ordered W0.5Mo0.5O3 in Pm, atomically thin sheet, 1 layer
functional: DFT-r2SCAN
remark: doubtful: it includes the strain energy of another functional's geometry
formation energy: -2.11 eV/atom

1T-nickel ditelluride in P-3m1
functional: MS2
remark: doubtful: it includes the strain energy of another functional's geometry
formation energy: -0.30 eV/atom
observed: formation enthalpy = -21 kcal/mol (298 K)

Y3LuO6 in Cm
functional: MACE-MPA-0 (machine-learned potential)
formation energy: -3.67 eV/atom

cesium strontium chloride in Cm
functional: PBEsol+SOC
remark: doubtful: it includes the strain energy of another functional's geometry
formation energy: -2.33 eV/atom

LaGa2 in P6/mmm
functional: DFT-PBEsol
formation energy: -0.71 eV/atom
observed: formation enthalpy = -208 kJ/mol (give or take 0.025, by direct synthesis calorimetry)

TaGeSi in Fdd2
functional: DFT-PBE
remark: doubtful: it includes the strain energy of another functional's geometry
formation energy: -0.24 eV/atom

AuP2I in Pmma
functional: rVV10
remark: doubtful: it includes the strain energy of another functional's geometry
formation energy: 0.04 eV/atom

ordered Mg2Ge0.5Si0.5O4 in Ima2
functional: MACE-MPA-0 (machine-learned potential)
formation energy: -2.70 eV/atom

BiSb3STe5 in Cm
functional: PBE+D3(BJ)
formation energy: -0.12 eV/atom

Sr3HfTaNbO9 in Amm2
functional: DFT-PBE
remark: doubtful: it includes the strain energy of another functional's geometry
formation energy: -3.05 eV/atom

MgCdHg3ZnTe6 in P1
functional: DFT-PBE
remark: doubtful: it includes the strain energy of another functional's geometry
formation energy: -0.33 eV/atom

BaSc2ZrO6 in Pmc21
functional: MACE-MPA-0 (machine-learned potential)
formation energy: -3.39 eV/atom

Ta2Nb4CN2 in C2
functional: DFT-PBEsol
remark: doubtful: it includes the strain energy of another functional's geometry
formation energy: -1.03 eV/atom

ordered Al0.5In2.5GaN3As in Imm2
functional: PET-OMat-S (machine-learned potential)
formation energy: -0.06 eV/atom

Ti2MnFe9N3 in P-3m1
functional: RPBE
remark: doubtful: it includes the strain energy of another functional's geometry
formation energy: -0.05 eV/atom

ordered W0.75Mo0.25S1.25Te0.75 in Pm
functional: SevenNet-0 (machine-learned potential)
remark: doubtful: it includes the strain energy of another functional's geometry
formation energy: -0.61 eV/atom

palladium diselenide in Pa-3
functional: WC
remark: doubtful: it includes the strain energy of another functional's geometry
formation energy: -0.28 eV/atom

ordered Zn0.5Cd0.5S0.5Se0.375Te0.125 in Pm
functional: PET-OMAD-S (machine-learned potential)
formation energy: -0.61 eV/atom

Ta2VC3 in Immm
functional: DFT (LDA)
formation energy: -0.59 eV/atom

AgPt3Au2 in C2
functional: DFT-PBEsol
formation energy: 0.03 eV/atom

GeSb2Se2Te2 in R3m, atomically thin sheet, 1 layer
functional: rev-vdW-DF2
formation energy: -0.11 eV/atom

WSiC2 in P63mc
functional: DFT-PBE
formation energy: 0.31 eV/atom

rhombohedral lithium niobate in R3c
functional: DFT (LDA)
remark: doubtful: it includes the strain energy of another functional's geometry
formation energy: -2.91 eV/atom
observed: formation enthalpy = -1342 kJ/mol (rhombohedral, powder, 298 K, oxide melt solution calorimetry with thermochemical cycle)

Ba2SrTi3O9 in P-3m1
functional: LAK
remark: doubtful: it includes the strain energy of another functional's geometry
formation energy: -3.46 eV/atom

ordered Mg0.5Zn0.25Hg0.25Se0.25Te0.75 in Aem2
functional: MACE-MPA-0 (machine-learned potential)
formation energy: -0.66 eV/atom

LuAl2GaO6 in Cm
functional: DFT-PBE
formation energy: -2.84 eV/atom

Rh3Te4 in C2/m
functional: SevenNet-0 (machine-learned potential)
formation energy: -0.40 eV/atom

CaPbTi2O5S in Amm2
functional: r2SCAN+rVV10
formation energy: -2.74 eV/atom

Sr2H3NO6 in P-62m
functional: DFT-PBE
formation energy: -1.58 eV/atom

InSbSTe2 in R3m
functional: MACE-MPA-0+D3(BJ) (machine-learned potential)
formation energy: -0.29 eV/atom

MgIr2Si in Fm-3m
functional: DFT-PBEsol
formation energy: -0.56 eV/atom

ordered Na6ZnSe0.5S3.5 in P3m1
functional: DFT-PBEsol
formation energy: -1.05 eV/atom